Calculated properties

[r2SCAN] MgPd2Al (Fm-3m, no. 225): flat-surface solar absorptance = 23 %, negative of the ratio of the real to the imaginary part of the permittivity at 633 nm = 2.55, R at 633 nm = 80 %, daylight transmittance at a film thickness of 10 nm = 60 %, reflectivity difference ΔR between polarisations at λ = 633 nm = 0 points, intermediate-to-maximum principal plasma frequency ratio = 1
[r2SCAN+rVV10] Hg2SO4 (P2/c, no. 13): chain–chain binding energy E_bind = 253 meV/Å, interchain binding energy without dispersion correction = 175 meV/Å
[r2SCAN+rVV10] PbBi2Te2 (R-3m, no. 166): ΔEf = -0.1 eV/atom
[r2SCAN] Na3LuF6 (P-1, no. 2): volume per atom = 13 Å^3/atom
[PBEsol, fully quasi-harmonic] B2 HoZn: full-QHA αV/3 at 300 K (PBEsol) = 12.2 10⁻⁶/K
[r2SCAN, for the best-conducting or the mean polarisation] Ca2ThS3 (P-3m1, no. 164) (remark: above a zero of ε1 at 0.20 eV that is too damped to count): lowest plasmon energy ħω_p (highest-conductivity or averaged polarization) = 2.10 eV
[r2SCAN] TmTl7 (Im-3m): theoretical density = 11.72 g cm⁻³, E_compound − E_competing phases = 44 meV per atom, density of states at the Fermi level = 0.33 per eV per atom
[r2SCAN, averaged at 300 K] Ac2ZnO4 (Cmce): mean hole effective mass mh* = 0.72 m_0
[r2SCAN+rVV10] Y8C3I9 (C2/m, no. 12): net transport spin polarization along the majority-spin direction = 0.0 %, rms group velocity of electrons at the Fermi energy = 3.39 10⁵ m/s, minimum directional plasma frequency = 0.37 eV, ρλ product = 68.1 10⁻¹⁶ Ω m², best-axis ρλ product = 23.9 10⁻¹⁶ Ω m², ρλ along the worst axis = 957.7 10⁻¹⁶ Ω m²
[r2SCAN] LiSc2SbO6 (R3): volume per atom = 11 Å^3/atom
[r2SCAN] AgWO3(OH)·H2O (P21, no. 4): total magnetic moment per atom = 0.0 μB/atom
[r2SCAN] YPt2In (Fm-3m, no. 225): theoretical density = 12.76 g cm⁻³, E_compound − E_competing phases = 85 meV per atom, E_coh = 5.46 eV/atom, density of states at the Fermi level = 0.42 per eV per atom
[r2SCAN] LiBF4 (Cmcm, no. 63) (remark: without LO-TO splitting): highest optical phonon frequency at Γ = 1169 cm^-1
[r2SCAN] ZrO2 (Pbcn): total magnetic moment per atom = 0.0 μB/atom
[r2SCAN+rVV10] BiInSe (R-3m, no. 166): volume per atom = 33 Å^3/atom
[r2SCAN with independent particles and HSE06's gap] CaAsS3 (P21/c, no. 14): independent-particle electronic dielectric constant = 5.71, Abbe's number = 12.5, spread of the absorption onset energy E_onset between polarisations = 0.10 eV, photovoltaic efficiency limit for an absorber thickness of 500 nm = 2.0 %, α(589 nm) = 0.00 per μm
[r2SCAN] MgSiO3 (Pbcn): ΔEf = -3.1 eV/atom [observed: formation enthalpy -3087.9 kJ/mol for Mg2Si2O6 (protoenstatite, 298 K)]
[r2SCAN+rVV10] CsCaI3 (I4/mcm, no. 140): theoretical density = 4.11 g cm⁻³, E_compound − E_competing phases = 18 meV per atom, E_coh = 3.31 eV/atom [observed: CsCaI3 (Pnma): density 4.1 g/cm³ (single crystal)]
[r2SCAN] NiSiAs (Pbca): ΔEf = -0.2 eV/atom
[DD-r2SCANH with spin-orbit coupling] In3Te4Cl (Cm, no. 8): computed Eg = 1.5 eV
[r2SCAN+rVV10] Li5Ca4MgAs5 (R3m, no. 160): minimum optical phonon frequency at q = 0 = 58 cm^-1, frequency of the highest phonon mode = 456 cm^-1
[r2SCAN] Rb2ZnSnS4 (I-4, no. 82): volume per atom = 28 Å^3/atom
[HSE06] Rb2NaP (Cmcm): volume per atom = 36 Å^3/atom
[r2SCAN, for the best-conducting or the mean polarisation] ScHfN2 (R-3m, no. 166): lowest plasmon energy ħω_p (highest-conductivity or averaged polarization) = 2.52 eV
[rev-vdW-DF2] PbGeBr2Cl2 (P21/m, no. 11): theoretical density = 4.93 g cm⁻³, E_compound − E_competing phases = 23 meV per atom
[r2SCAN] Na2Sn2O3 (P1, no. 1) (remark: without LO-TO splitting): highest optical phonon frequency at Γ = 629 cm^-1
[HSE06] Rb2KZn2F7 (I4/mmm, no. 139): computed smallest valence-to-conduction band separation at the same k-point = 8.04 eV
[r2SCAN] BaIrIn5 (P4/mmm, no. 123): computed Eg = 0.0 eV
[r2SCAN+rVV10] ThOSe (P4/nmm, no. 129): volume per atom = 19 Å^3/atom [observed: volume 19.10 Å³/atom (diffraction)]
[r2SCAN] LiGa2Al2 (Cmmm, no. 65): ΔEf = -0.1 eV/atom
[r2SCAN, static, by perturbation theory] Ta2H7SiAs3O18 (P1): static Kurtz–Perry coefficient dKP = 2.94 pm/V, static-limit second-order nonlinear coefficient d for identical polarisations at the optimum orientation = 5.88 pm/V
[r2SCAN] K3TeO4F (P-43m): maximum zone-center phonon frequency without the nonanalytic correction = 805 cm^-1, dominant Raman peak position (120–400 cm⁻¹ window) = 308 cm^-1, differential Raman cross-section per unit volume of the most intense peak between 120 and 400 cm⁻¹ = 45.0 10⁻⁹ per cm and steradian, differential Raman cross-section per unit volume summed over all non-LO lines between 120 and 400 cm⁻¹ = 80.8 10⁻⁹ per cm and steradian, integrated intensity of the strongest Raman peak between 120 and 400 cm⁻¹ relative to the whole spectrum = 17 %